First-principles data

hybrid DFT (HSE06) run on AgGa₃As₂Se₂ [P-4m2] finished: calculated band gap = 0.99 eV
B3LYP run on 2H-elemental silicon, -1.5% biaxial strain in the (10-10) plane finished: calculated band gap = 1.40 eV [measured: unstrained Si (4-layer polytype, P63/mmc): band gap 1.2 eV (optical transmission)]
BEEF-vdW run on Mg₂Pd [I4/mmm], on the lattice of Ti2Pd finished: calculated band gap = 0.00 eV
hybrid DFT (HSE06) run on RuPt2 [Immm] finished: calculated band gap = 0.00 eV